Computed values

CuIn3P2Te2 (P-4m2)
functional: PET-OMat-S+D3(BJ) (machine-learned potential)
C44: 32.54 GPa
Hill-averaged Poisson ratio: 0.320
longitudinal sound velocity vl (polycrystalline): 3.985 km s⁻¹
vt (polycrystal): 2.051 km s⁻¹
θD from the mean sound velocity: 226.3 K

Sr2H4SeS3 (Cm), [001] axis strained uniaxially by -1%
functional: PET-OMat-S+D3(BJ) (machine-learned potential)
E_strain: 0.126 meV/atom
uniaxial stress (tension positive): -0.173 GPa

BiGaTe3 (Cmc2_1)
functional: optB88-vdW
ΔEf: -0.24 eV/atom

Lu2Hf2O5Se2 (I4/mmm)
functional: DFT-r2SCAN
me*: 0.65 mₑ

ScAu4 (I4/m), [110] axis strained uniaxially by +1.6%
functional: PET-OMat-S (machine-learned potential)
E_strain: 1.357 meV/atom
uniaxial stress (tension positive): 1.461 GPa

Mo3S4Se2 (P3m1)
functional: rVV10
ΔEf: -0.60 eV/atom

antifluorite Mg2Si, external pressure of 1.5 GPa
functional: DFT-PBEsol
remark: without LO-TO splitting
ω_max(Γ): 295 cm-1
experiment: Mg2Si (Fm-3m) at ambient pressure: highest zone-centre phonon 267 cm⁻¹ (at 300 K)

BaMgIn3 (I4mm)
functional: WC
average volume per atom: 28.6 A^3/atom